Ru4IrCoSi2 [P-4m2], on the lattice of Fe4IrCoSi2 by r2SCAN => magnetic moment per atom 0.73 Bohr magnetons per atom
CaFeSn [P4/nmm] by MS-PBEl => magnetic moment per atom 0.87 Bohr magnetons per atom
Co2Al [P6_3/mmc] by vdW-DF-cx => magnetic moment per atom 0.59 Bohr magnetons per atom
RuAgF6 [R-3], +2.4% uniaxial strain along [0001] by PBEsol0 => magnetic moment per atom 0.38 Bohr magnetons per atom
BaEu2Cu6Al3 [C2/m], +3.6% biaxial strain in the (010) plane, other dimensions held by PBEsol => magnetic moment per atom 1.18 Bohr magnetons per atom
Li2MnSiSe4 [I-42m], +0.75% biaxial strain in the (001) plane by r2SCAN => magnetic moment per atom 0.62 Bohr magnetons per atom
ZrTaTi2V2Ru2 [P-4m2] by r²SCAN+D3(BJ) => magnetic moment per atom 0.00 Bohr magnetons per atom
Sc2Fe17 [R-3m], on the lattice of Y2Fe17 by PBEsol => magnetic moment per atom 1.72 Bohr magnetons per atom
Co3Pd4Ni [Pmm2], +0.5% uniaxial strain along [010] by PBEsol => magnetic moment per atom 0.99 Bohr magnetons per atom
Cd3MnTe4 [R3m], spins alternating (10-10) planes by HSE06 => magnetic moment per atom 0.00 Bohr magnetons per atom
Fe6CSi2 [P-62m], spins ferromagnetic by PBEsol => magnetic moment per atom 1.25 Bohr magnetons per atom
Mn2Ga3 [P-3m1], -2.4% biaxial strain in the (0001) plane by MS2 => magnetic moment per atom 0.69 Bohr magnetons per atom
CrNiF6 [R-3], -3% biaxial strain in the (0001) plane by GAM => magnetic moment per atom 0.00 Bohr magnetons per atom
MnGaSbS [R3m] by PBEsol+SOC (remark: not the ground state) => magnetic moment per atom 1.24 Bohr magnetons per atom
cubic perovskite BaFeO3 by r2SCAN => magnetic moment per atom 0.80 Bohr magnetons per atom [observed: saturation moment per atom 0.7 μB (cubic perovskite, powder, in a saturating field, magnetisation)]
Fe4PtPd [F-43m], -1% uniaxial strain along [001] by r²SCAN+rVV10 => magnetic moment per atom 1.98 Bohr magnetons per atom
MnCdS2 [P-4m2], on the lattice of MnCoS2 by vdW-DF-cx => magnetic moment per atom 1.05 Bohr magnetons per atom
MgMnMo2O8 [P2], +0.5% biaxial strain in the (010) plane by mBJ => magnetic moment per atom 0.42 Bohr magnetons per atom
MnCo4Al5 [P4/mmm], on the lattice of MnCo4Ga5 by PBEsol => magnetic moment per atom 0.24 Bohr magnetons per atom
Co3CuO [Pm-3m] by PBEsol+SOC => magnetic moment per atom 0.77 Bohr magnetons per atom
LaMnTiSn2 [I-4m2] by r2SCAN (remark: doubtful) => magnetic moment per atom 0.44 Bohr magnetons per atom
D019 MoCo3, -0.5% biaxial strain in the (0001) plane by LDA => magnetic moment per atom 0.00 Bohr magnetons per atom
CeAu2Sn2 [I4/mmm] by LDA (remark: doubtful) => magnetic moment per atom 0.19 Bohr magnetons per atom
TaIrNi2 [P4/mmm], on the lattice of TaCoNi2 by r²SCAN+SOC => magnetic moment per atom 0.00 Bohr magnetons per atom
Fe4CoPt3 [P4/mmm] by r2SCAN => magnetic moment per atom 1.94 Bohr magnetons per atom
Mn3Fe2Co [Pm] by TM => magnetic moment per atom 1.60 Bohr magnetons per atom
Co2Cu4AgNi [Pmm2] by PBEsol => magnetic moment per atom 0.47 Bohr magnetons per atom
CrMnAs2 [Pmn2_1], +0.5% biaxial strain in the (100) plane by HSEsol (remark: doubtful: it relaxed to a cell whose proportions differ from the given one's by over 8%) => magnetic moment per atom 1.75 Bohr magnetons per atom
NiO [Fm-3m], spins alternating (001) planes by PBEsol => magnetic moment per atom 0.00 Bohr magnetons per atom
Sc2Mn4SiGeC2 [Amm2], +6.75% shear strain between [100] and [001] by v2-sregTM => magnetic moment per atom 0.58 Bohr magnetons per atom
NpGa3 [P4/mmm], +1.5% uniaxial strain along [110] by optB86b-vdW (remark: not the ground state) => magnetic moment per atom 0.00 Bohr magnetons per atom
NdOBiS2 [P4/nmm] by rev-vdW-DF2 => magnetic moment per atom 0.59 Bohr magnetons per atom